Computed values

With r2SCAN-L, we obtain for Nb2Mg3O8 [C2/m] a calculated band gap of 4.59 eV.
Calculations on ZrMo2O8 [C2/m] with rev-vdW-DF2 yield a calculated band gap of 2.92 eV.
Calculations on Cu2CdO4 [I41/a] (+1.5% biaxial strain in the (001) plane) with PBEsol (remark: doubtful: two programs disagree under PBEsol) yield a calculated band gap of 0.37 eV.
Measurements on Cu2CdGeS4 (Pmn21) find a band gap of 2.04 eV (powder, external quantum efficiency edge). With WC, we obtain for Cu2CdGeS4 [P1] a calculated band gap of 0.42 eV.